Calculated properties

formula & symmetry & case & experiment & theory & remark & result \\
\hline
triclinic K$_{3}$LuBrCl$_{5}$ & P1 & - & - & PET-MAD-S 1.6 (machine-learned potential) & - & bulk modulus B$_{0}$ 15 GPa \\
orthorhombic Cs$_{2}$AuCl & Cmcm & (001) biaxial strain, ε = +2.4% & - & HSE06 & - & theoretical energy band gap 0.9 eV \\
NbSnS2Se2 & P-3m1 & +1.2% biaxial strain in the (0001) plane & - & SG4 & - & electronic DOS in a window of about ±0.2 eV centered on the Fermi energy 0.391 states/eV per atom \\
tetragonal Fr$_{4}$Na$_{4}$Te$_{3}$Se & I4mm & - & - & TASK & - & effective mass of electrons 0.27 m0 \\
tetragonal SrAl$_{2}$PtPb & I4mm & - & - & MACE-MPA-0 (machine-learned potential) & - & softest optical mode frequency at q = 0 (negative if unstable) 51.64 cm^-1 \\
3R-WSe$_{2}$ & - & - & WSe2 (P63/mmc): thermal conductivity = 40 W/(m K) (in the basal plane, 295 K, time-domain thermoreflectance) & r²SCAN+rVV10 & - & softest optical mode frequency at q = 0 (negative if unstable) 176.4 cm^-1; Tr(κ$_{L}$)/3 at room temperature 38.34 W/(m K); 300 K lattice thermal conductivity (LTC) transverse to the c axis 56.45 W/(m K); isotopically pure lattice thermal conductivity κ$_{pure}$ at room temperature, averaged over x, y and z 41.03 W/(m K) \\
tetragonal LaLuV$_{2}$O$_{8}$ & I$\bar{4}$m2 & - & - & r2SCAN & - & theoretical energy band gap 3.4 eV \\
hexagonal NaAcSbH & P$\bar{6}$m2 & uniaxial strain ε = -1% along [0001] & - & rVV10 & without LO-TO splitting & ω$_{max}$(Γ) 837 cm^-1 \\
orthorhombic Na$_{2}$GaI$_{3}$ & Immm & - & - & PBEsol & - & aggregate shear-wave velocity V$_{S}$ 1.475 km s⁻¹; elastic Debye temperature θ$_{D}$ 152.4 K \\
Rb2KTlBr4 & P2/m & - & - & PBEsol & - & total (electronic + ionic) dielectric constant 8 \\
trigonal Nb$_{2}$Fe & P$\bar{3}$m1 & fixed Nb$_{2}$Ru cell & - & HSE12s & doubtful: the cell isn't fully relaxed & magnetic moment per atom 0.6 μ_B/atom \\
trigonal Ga$_{3}$NPAs & P3m1 & external pressure of 15 GPa & - & HSE06 & - & electronic DOS in a window of about ±0.2 eV centered on the Fermi energy 0.053 states/eV per atom \\
Tl2SBr3Cl3 & Fmm2 & - & - & PBEsol & - & highest zone-center phonon frequency of the computed cell 327.2 cm^-1 \\
Ru4Al3Sn & Im-3m & - & - & r2SCAN & - & V/N 14 Å3/atom \\
TaPd2Ni & P4/mmm & -2.4% biaxial strain in the (001) plane & - & EAM (force field) & doubtful: it relaxed to a cell whose proportions differ from the given one's by over 8% & V/N 14 Å3/atom \\
tetragonal In$_{2}$GaAlAs$_{4}$ & P$\bar{4}$m2 & - & - & LDA & - & heat of formation -0.3 eV/atom \\
Ge2Y2S5 & P-3m1 & on the lattice of Ge2Bi2S5 & - & rVV10 & - & theoretical energy band gap 1.1 eV \\
CaCd3Zn & I4mm & - & - & PBEsol & - & V/N 23 Å3/atom \\
hexagonal NaICl$_{2}$ & P6$_{3}$/mmc & - & - & PBEsol+D3(BJ) & - & heat of formation -1.2 eV/atom \\
RuB2 & Pmmn & -0.5% biaxial strain in the (100) plane & - & PBEsol & - & electronic DOS in a window of about ±0.2 eV centered on the Fermi energy 0.221 states/eV per atom; energy relative to the unstrained structure 0.961 meV/atom; mean in-plane stress σ$_{∥}$ (positive = tensile) -3.399 GPa \\
tetragonal In$_{8}$NP$_{7}$ & P$\bar{4}$m2 & - & - & GFN1-xTB (tight binding) & - & softest optical mode frequency at q = 0 (negative if unstable) 52.68 cm^-1 \\
BaPtAu4 & Cmmm & at 4 GPa & - & PBEsol & - & softest optical mode frequency at q = 0 (negative if unstable) 52.37 cm^-1 \\
tetragonal Sr$_{2}$AlNbO$_{6}$ & I4/m & - & - & HSE06 & doubtful & theoretical energy band gap 4.6 eV \\
cubic Ba$_{4}$O$_{3}$ & P$\bar{4}$3m & (111) biaxial strain, ε = +3.6% & - & r2SCAN & - & V/N 33 Å3/atom \\